SnPbSi (P3̄m1, #164), with the lattice vectors of SnGeSi | MACE-MPA-0 (machine-learned potential) (remark: without LO-TO splitting) | highest Γ-point phonon frequency: 422 1/cm
Fe3Ge (Fm-3m), +1% biaxial strain in the (110) plane | r2SCAN meta-GGA (remark: without LO-TO splitting) | highest Γ-point phonon frequency: 287 1/cm
Zr₃In (Pm3̄n, #223) | DFT (PBEsol) (remark: without LO-TO splitting) | highest Γ-point phonon frequency: 237 1/cm
Mg2Si2GeO8 (C2) | MACE-MPA-0+D3(BJ) (machine-learned potential) (remark: without LO-TO splitting) | highest Γ-point phonon frequency: 772 1/cm
rock-salt ZnS (Fm3̄m, #225) | HSE06 hybrid DFT (remark: without LO-TO splitting) | highest Γ-point phonon frequency: 74 1/cm; vs measured: ZnS (F-43m): highest zone-centre phonon 277.5 cm⁻¹ (16 K, Raman scattering)
CaHg₂Cd₂S₅ (Imm2, #44) | PET-OMAD-S (machine-learned potential) (remark: without LO-TO splitting) | highest Γ-point phonon frequency: 321 1/cm
Ca4Pt2FeNiN2 (I4/mmm), +1.6% biaxial strain in the (001) plane, other dimensions held | MACE-MPA-0 (machine-learned potential) (remark: without LO-TO splitting) | highest Γ-point phonon frequency: 763 1/cm
InGaBAlAs₄ (Pm, #6), with the lattice vectors of InGaBAlP₄ | DFT (PBEsol) (remark: without LO-TO splitting) | highest Γ-point phonon frequency: 633 1/cm